DFT results

r2SCAN run on KAlH4 [Pnma] finished: r2SCAN band gap before spin-orbit correction = 5.55 eV
r2SCAN run on C₁₄H₁₅Br₂NO [No. 2] finished: r2SCAN band gap before spin-orbit correction = 3.87 eV
r2SCAN run on C₁₁H₁₄BrNO₃ [No. 4] finished: r2SCAN band gap before spin-orbit correction = 4.73 eV
r2SCAN run on CaTi(SO₄)₃ [No. 161] finished: r2SCAN band gap before spin-orbit correction = 2.82 eV
r2SCAN run on CaNiO₃ [No. 194] finished: r2SCAN band gap before spin-orbit correction = 1.57 eV
r2SCAN run on Na6SnCl8 [Fm-3m] finished: r2SCAN band gap before spin-orbit correction = 3.80 eV
r2SCAN run on Ti₃Au₄Sn₄ [No. 121] finished: r2SCAN band gap before spin-orbit correction = 0.46 eV
r2SCAN run on TeO₃ (tellurium trioxide) [No. 33] finished: r2SCAN band gap before spin-orbit correction = 1.66 eV; vs measured: TeO3 (R-3c): band gap = 3.1 eV (reanalysis of a published diffuse reflectance spectrum)
r2SCAN run on K3BSe3 [C2/c] finished: r2SCAN band gap before spin-orbit correction = 2.57 eV
r2SCAN run on MgICl [No. 12] finished: r2SCAN band gap before spin-orbit correction = 4.46 eV
r2SCAN run on CaZrO3 [Cmcm] finished: r2SCAN band gap before spin-orbit correction = 3.51 eV
r2SCAN run on RbInCr₂O₈ [No. 12] finished: r2SCAN band gap before spin-orbit correction = 2.82 eV
r2SCAN run on C₂H₂O₄Pb (lead formate) [No. 19] finished: r2SCAN band gap before spin-orbit correction = 4.16 eV
r2SCAN run on Na2YWO4(PO4) [Ibca] finished: r2SCAN band gap before spin-orbit correction = 5.37 eV
r2SCAN run on pyrochlore lutetium pyrogermanate finished: r2SCAN band gap before spin-orbit correction = 4.11 eV
r2SCAN run on Fr₃RbS₂ [No. 115] finished: r2SCAN band gap before spin-orbit correction = 1.78 eV
r2SCAN run on CsH₄F₅ [No. 88] finished: r2SCAN band gap before spin-orbit correction = 8.25 eV
r2SCAN run on PbSn₂Br₆ [No. 166] finished: r2SCAN band gap before spin-orbit correction = 2.26 eV
r2SCAN run on Na₄OI₂ [No. 139] finished: r2SCAN band gap before spin-orbit correction = 3.01 eV
r2SCAN run on AgGa₂O₂(AsO₄) [No. 15] finished: r2SCAN band gap before spin-orbit correction = 1.84 eV
r2SCAN run on Rb₂AcNpO₆ [No. 225] finished: r2SCAN band gap before spin-orbit correction = 1.27 eV
r2SCAN run on CaAgZnCl₅ [No. 15] finished: r2SCAN band gap before spin-orbit correction = 3.81 eV
r2SCAN run on K₂LiInBi₂ [No. 72] finished: r2SCAN band gap before spin-orbit correction = 0.45 eV
r2SCAN run on AgBIF₄ [No. 12] finished: r2SCAN band gap before spin-orbit correction = 0.38 eV
r2SCAN run on CaLaF₅ [No. 15] finished: r2SCAN band gap before spin-orbit correction = 7.42 eV
r2SCAN run on Ba₃H₅I [No. 63] finished: r2SCAN band gap before spin-orbit correction = 2.99 eV
r2SCAN run on Cs₃La(N₃)₆ [No. 2] finished: r2SCAN band gap before spin-orbit correction = 4.07 eV
r2SCAN run on Zr₂NiRuBi₂ [No. 122] finished: r2SCAN band gap before spin-orbit correction = 0.54 eV
r2SCAN run on YMoN3 [Pmc21] finished: r2SCAN band gap before spin-orbit correction = 1.28 eV
r2SCAN run on C17H18N2OS [P-1] finished: r2SCAN band gap before spin-orbit correction = 2.97 eV
r2SCAN run on Ag₃BeF₅ [No. 140] finished: r2SCAN band gap before spin-orbit correction = 1.31 eV
r2SCAN run on CaAl₂S₄ (calcium thioaluminate) [No. 66] finished: r2SCAN band gap before spin-orbit correction = 4.11 eV; vs measured: CaAl2S4 (Fddd): band gap = 4.83 eV (single crystal, 13 K, optical absorption)